Computed values

| Compound | Symmetry | Case | Functional | Remark | Result | measured |
|---|---|---|---|---|---|---|
| TiCuAl2 | P-6m2 | - | r²SCAN | - | average DOS within approximately ±0.2 eV of the Fermi level 0.423 states/eV per atom; average vF 4.188 10⁵ m/s; shear modulus (VRH average) 77.77 GPa; polycrystalline Young's modulus (Hill) 191.8 GPa; single-crystal elastic constant C11 194.8 GPa; single-crystal elastic constant C12 71.11 GPa | - |
| Be2C | Fm-3m | at 20 GPa | GW (G₀W₀@PBE) | - | calculated band gap 2.02 eV | - |
| chalcopyrite As2CdGe | - | - | GGA-PBEsol | - | V/N 25.1 Å3/atom | - |
| Heusler GeLiPd2 | Fm-3m, no. 225 | - | GGA-PBEsol | - | average DOS within approximately ±0.2 eV of the Fermi level 0.445 states/eV per atom; average vF 7.158 10⁵ m/s | - |
| rock-salt FLi | - | at 15 GPa | GGA-PBE | - | shear modulus (VRH average) 76.12 GPa; polycrystalline Young's modulus (Hill) 189.9 GPa; single-crystal elastic constant C11 230.4 GPa; single-crystal elastic constant C12 72.64 GPa; single-crystal elastic constant C44 74.32 GPa | FLi (Fm-3m) at ambient pressure: shear modulus = 48.9 GPa (298 K, Hill average of single-crystal elastic constants, ultrasonic), Young's modulus = 113 GPa (polycrystal, 298 K), C11 = 119 GPa (single crystal, 298 K); FLi (cubic, Fm-3m) at ambient pressure: C12 = 46 GPa (single crystal, 298 K); FLi (rocksalt, Fm-3m) at ambient pressure: C44 = 65 GPa (low-temperature limit) |
| antifluorite Li2Se | - | - | HSE06+D3(BJ) | - | calculated band gap 3.83 eV | - |
| BN | F-43m | +2% biaxial strain in the (001) plane | GGA-PBEsol | - | hole effective mass mh* harmonically averaged over directions 0.514 m_e; shear modulus (VRH average) 368.2 GPa; polycrystalline Young's modulus (Hill) 814.5 GPa; E_strained − E_unstrained 12.44 meV/atom; average in-plane normal stress (+ tensile, − compressive) 16.57 GPa | unstrained BN (cubic, F-43m): Young's modulus = 890 GPa (polycrystal, sintered single-phase compact); unstrained BN (zincblende, F-43m): shear modulus = 399 GPa (single crystal, Brillouin scattering) |
| Al2AsGaP2 | I-4m2, no. 119 | - | rSCAN | - | calculated minimum direct band gap 2.044 eV | - |
| rutile O2Sn | - | +1.5% biaxial strain in the (001) plane, other dimensions held | LDA (VWN) | - | hole effective mass mh* harmonically averaged over directions 1.425 m_e | - |
| CdSe | P63/mmc, no. 194 | - | r²SCAN | - | enthalpy of formation -0.61 eV atom⁻¹ | CdSe (hexagonal, P63mc): formation enthalpy = -136 kJ/mol |
| L21 InNi2Sc | - | - | LDA | - | average DOS within approximately ±0.2 eV of the Fermi level 0.586 states/eV per atom; average vF 5.016 10⁵ m/s | - |
| N4NbZr3 | Pm-3m, no. 221 | - | r²SCAN | - | average DOS within approximately ±0.2 eV of the Fermi level 0.403 states/eV per atom | - |
| SiZr2 | I4/mcm, no. 140 | - | GGA-PBEsol | - | V/N 18.8 Å3/atom | volume = 19.29 Å³/atom (diffraction) |
| AuGeLa | P63mc, no. 186 | +1.5% biaxial strain in the (0001) plane | r²SCAN | - | calculated band gap 0.00 eV | - |
| BMo | P-6m2, no. 187 | on the lattice of MoC | revPBE | - | average DOS within approximately ±0.2 eV of the Fermi level 0.786 states/eV per atom; average vF 4.826 10⁵ m/s | - |
| InSn3 | I4/mmm, no. 139 | - | GGA-PBEsol | doubtful: the k-mesh, or the interpolation on it, may be too coarse | average DOS within approximately ±0.4 eV of the Fermi level 0.467 states/eV per atom | - |
| hexagonal InN | - | +3.6% biaxial strain in the (0001) plane | GFN1-xTB (tight binding) | - | E_strained − E_unstrained 17.77 meV/atom; average in-plane normal stress (+ tensile, − compressive) 4.370 GPa | - |
| CsAu | Pm-3m | +0.5% biaxial strain in the (001) plane | HSE | - | calculated band gap 1.02 eV | unstrained CsAu (CsCl type, Pm-3m): optical gap = 2.6 eV (298 K) |
| AlSb | F-43m | - | GGA-PBEsol | - | hole effective mass mh* harmonically averaged over directions 0.173 m_e; shear modulus (VRH average) 28.78 GPa; polycrystalline Young's modulus (Hill) 73.30 GPa; single-crystal elastic constant C11 80.53 GPa; single-crystal elastic constant C12 40.60 GPa; single-crystal elastic constant C44 36.78 GPa | hole mass = 0.39 m_e, shear modulus = 31.9 GPa, Young's modulus = 83 GPa (polycrystal, 298 K), C11 = 89.39 GPa (sphalerite, 300 K, ultrasonic wave propagation), C12 = 44.3 GPa (cubic ZnS structure), C44 = 41.6 GPa (cubic ZnS structure) |
| Br2KNa | P4/mmm, no. 123 | - | GGA-PBEsol | - | density ρ 2.962 g/cc; average nearest-neighbor distance 3.144 Å; Na–neighbour distance averaged over the 6 closest atoms 3.145 Å; K–neighbour distance averaged over the 6 closest atoms 3.145 Å | - |
| fluorite-type AuGa2 | - | - | revTPSS | - | V/N 18.8 Å3/atom | volume = 18.57 Å³/atom (diffraction) |
| LiN3 | R-3m, no. 166 | - | AM05 | - | V/N 11.4 Å3/atom | - |
| double perovskite Ba2MgO6W | - | - | HSE | - | calculated minimum direct band gap 4.190 eV | - |
| Au2CuY3 | P-3m1, no. 164 | - | GGA-PBEsol | - | bulk modulus 90 GPa | - |